hcp Pd [P6_3/mmc]
functional: r²SCAN
cell volume per atom: 15.1 Å3/atom
experiment: Pd (Fm-3m): volume 14.71 Å³/atom (diffraction)

orthorhombic SrPb [Cmcm]
functional: r²SCAN
cell volume per atom: 36.6 Å3/atom
experiment: volume 35.66 Å³/atom (diffraction)

InAlAsSb [P3m1], +1% uniaxial strain along [11-20]
functional: PBEsol
cell volume per atom: 28.6 Å3/atom

cubic Ga4Sb3P [P-43m], -0.5% biaxial strain parallel to (001)
functional: PET-OMat-S (machine-learned potential)
cell volume per atom: 27.4 Å3/atom

tetragonal PtNi4Al5 [P4/mmm]
functional: MACE-MPA-0 (machine-learned potential)
cell volume per atom: 12.5 Å3/atom

GeSi9 [Cm], at 6 GPa
functional: Tersoff (force field)
cell volume per atom: 19.2 Å3/atom

hexagonal ZrRuSi [P-62m], -1% biaxial strain parallel to (0001)
functional: PET-OMAD-S (machine-learned potential)
cell volume per atom: 15.5 Å3/atom
experiment: unstrained ZrRuSi (P-62m): volume 15.78 Å³/atom (diffraction)

tetragonal PtCuAl4 [P4/mmm]
functional: MACE-MPA-0 (machine-learned potential)
cell volume per atom: 17.1 Å3/atom

tetragonal CrMoO6 [P4/mmm]
functional: PET-MAD-S 1.6 (machine-learned potential)
cell volume per atom: 12.7 Å3/atom

cubic Ni3Si [Fm-3m]
functional: PBEsol
cell volume per atom: 10.5 Å3/atom

HfRuP [P-62m], -3% biaxial strain in the (11-20) plane
functional: PBEsol
cell volume per atom: 14.1 Å3/atom

trigonal GaAl2PAs2 [P3m1], [0001] axis strained uniaxially by +1.5%
functional: GFN1-xTB (tight binding)
cell volume per atom: 22.3 Å3/atom

Fe5Pt3 [Cmmm]
functional: PBE
cell volume per atom: 13.5 Å3/atom

trigonal CdMgS2 [P3m1]
functional: PBE
cell volume per atom: 24.6 Å3/atom

orthorhombic TiNbTa2Si8 [C222], -1.2% biaxial strain parallel to (010)
functional: PBE
cell volume per atom: 14.3 Å3/atom

rhombohedral PbSiAs2 [R3m]
functional: PBE+D3(BJ)
cell volume per atom: 28.2 Å3/atom

W2S3Se [P3m1], -1% biaxial strain in the (0001) plane
functional: GFN1-xTB (tight binding)
cell volume per atom: 17.1 Å3/atom

LiZnPS4 [I-4], at 0.5 GPa
functional: PET-OMat-S (machine-learned potential)
cell volume per atom: 21.6 Å3/atom
experiment: LiZnPS4 (I-4) at ambient pressure: volume 20.96 Å³/atom (diffraction)

monoclinic BeGa2O4 [P2_1/m], +2.4% biaxial strain parallel to (001)
functional: GFN1-xTB (tight binding)
cell volume per atom: 12.1 Å3/atom

Fe14CoNi [Cmmm], +2% biaxial strain in the (001) plane
functional: PBEsol
cell volume per atom: 11.2 Å3/atom

In2GaAs3 [Cm], Imm2 order
functional: PET-OMat-S (machine-learned potential)
cell volume per atom: 27.6 Å3/atom

monoclinic AgCuCr2Se4 [Cm], +1% biaxial strain parallel to (001)
functional: LDA
cell volume per atom: 18.9 Å3/atom

tsumoite (BiTe)
functional: MACE-MPA-0+D3(BJ) (machine-learned potential)
cell volume per atom: 34.2 Å3/atom
experiment: volume 33.89 Å³/atom (diffraction)

theta-Al2O3
functional: rigid-ion Morse (force field)
cell volume per atom: 8.9 Å3/atom
experiment: volume 9.37 Å³/atom (diffraction)

monoclinic YScAlInN4 [Cm]
functional: r²SCAN
cell volume per atom: 12.1 Å3/atom

orthorhombic TbMnBC [Pnma]
functional: PBE
cell volume per atom: 12.2 Å3/atom

BaSi [Cmcm], at 1.5 GPa
functional: r²SCAN
cell volume per atom: 30.7 Å3/atom
experiment: BaSi (Cmcm) at ambient pressure: volume 30.97 Å³/atom (diffraction)

tetragonal K5ClBr4 [I4/mmm]
functional: SevenNet-l3i5 (machine-learned potential)
cell volume per atom: 36.8 Å3/atom

BiSbSeTe2 [Cm]
functional: PET-OMat-S+D3(BJ) (machine-learned potential)
cell volume per atom: 31.4 Å3/atom

cubic BaTaO3 [Pm-3m], +1% biaxial strain parallel to (111)
functional: rev-vdW-DF2
cell volume per atom: 13.9 Å3/atom

Mn2FePtNi4 [Pmm2], +1.5% biaxial strain in the (010) plane
functional: PBEsol
cell volume per atom: 11.6 Å3/atom

tetragonal W3MoO12 [P4], -2% biaxial strain parallel to (100)
functional: PET-OMat-S (machine-learned potential)
cell volume per atom: 13.7 Å3/atom